compound	symmetry	case	functional	remark	result	experiment
K₂Se₃	#41	-	hybrid DFT (HSE06)	-	calculated band gap 1.58 eV	-
ThS₂	#129	(201) slab	r2SCAN+rVV10	-	surface energy 0.59 J/m2	-
W₉C₄	#155	-	DFT (r2SCAN)	-	net magnetic moment 0.00 μB/atom	-
2H-WS₂	-	temperature: 300	Boltzmann equation in the hybrid HSE06+D3	-	mean lattice thermal conductivity at 300 K by the Boltzmann equation in HSE06 153.67 W/(m K); lattice thermal conductivity in its worst direction at 300 K by the Boltzmann equation in HSE06 7.97 W/(m K); ratio of the best direction's lattice thermal conductivity to the worst's at 300 K by the Boltzmann equation in HSE06 28.40; mean width of the phonons, as a share of their frequency, at 300 K by the Boltzmann equation in HSE06 0.11 %; share of the lattice thermal conductivity that is tunnelling between modes at 300 K by the Boltzmann equation in HSE06 0.02 %	thermal conductivity 53 W/(m K) (bilayer)
K₃CuO	#221	-	hybrid DFT (HSE06)	-	calculated band gap 1.50 eV	-
FeRu5B12	P-62m	-	DFT (PBEsol)	-	shear modulus 190 GPa; Young's modulus 473 GPa	-
Na₂CS₃	#15	(001) slab	DFT (r2SCAN)	-	surface energy 0.12 J/m2	-
Cs6Cd6Te11	Pmc21	gap: HSE06, wavelength: 589, thickness: 500	r2SCAN+rVV10 with independent particles and HSE06's gap, where absorption reaches 1 per μm	by direct transitions alone, 0.43 eV above the indirect gap	photon energy at which absorption reaches 1 per μm 1.76 eV	-
AcPtPb	#187	-	r2SCAN+rVV10	-	density 12.71 g/cm³; energy above competing phases 77 meV/atom; cohesive energy 5.24 eV/atom; states at Fermi level 0.40 per eV per atom	-
Hg₃MoO₆	#148	-	DFT (r2SCAN)	-	formation energy -0.93 eV/atom	-
Hf(CN2)2	P21/c	-	r2SCAN+rVV10	-	volume 11.4 Å³/atom	-
Ti₃MnNi₁₂H₄	#123	-	DFT (r2SCAN)	-	volume 9.5 Å³/atom	-
Rh3InBi2	P63/mcm	-	rev-vdW-DF2	-	density 11.03 g/cm³; energy above competing phases 124 meV/atom; states at Fermi level 0.41 per eV per atom	-
ZnNiSe₂	#25	-	hybrid DFT (HSE06)	-	calculated band gap 1.15 eV	-
GeNbTe₃	#156	-	r2SCAN+D4	-	formation energy -0.32 eV/atom	-
AgSe	#61	-	DFT (r2SCAN)	-	shear modulus 11 GPa; Young's modulus 30 GPa	-
zinc blende BeO	-	temperature: 300, grain: 2	DFT (r2SCAN)	-	lattice thermal conductivity in its best direction at 300 K by the Boltzmann equation in r2SCAN 459.05 W/(m K); mean lattice thermal conductivity with one isotope of each element at 300 K by the Boltzmann equation in r2SCAN 469.03 W/(m K); share of the heat-carrying phonons' scattering that is by four-phonon collisions at 300 K by the Boltzmann equation in r2SCAN 5.1 %; free path beyond which half of the heat is carried at 300 K by the Boltzmann equation in r2SCAN 113.5 nm; lattice thermal conductivity along a at 300 K by the Boltzmann equation in r2SCAN 459.05 W/(m K); lattice thermal conductivity along b at 300 K by the Boltzmann equation in r2SCAN 459.05 W/(m K)	BeO (bromellite, P63mc): thermal conductivity 370 W/(m K) (in the basal plane)
Nb₃Ge₂	#127	-	DFT (r2SCAN)	-	density 8.42 g/cm³; energy above competing phases 42 meV/atom; cohesive energy 5.90 eV/atom; states at Fermi level 0.61 per eV per atom	-
C40 VSi2	P6422	(11-21) surface	DFT (r2SCAN)	-	work function 4.42 eV	VSi2 (P6422): work function 4.63 eV (photoemission in ultrahigh vacuum)
ZrGe₂O₆	#136	-	DFT (r2SCAN)	-	density 5.85 g/cm³; energy above competing phases 124 meV/atom; cohesive energy 5.74 eV/atom	-
ZnInAl₂As₃Se	#6	-	hybrid DFT (HSE06)	-	net magnetic moment 0.00 μB/atom	-
Rb₂TaSbO₆	#225	-	DFT (r2SCAN)	-	bulk modulus 185 GPa	-
Cd3Ge3Mo2O12	Ia-3d	(110) surface	r2SCAN+U	-	surface energy 1.17 J/m2	-
PdCu₆Zn	#225	(110) slab	DFT (r2SCAN)	-	surface energy 1.70 J/m2	-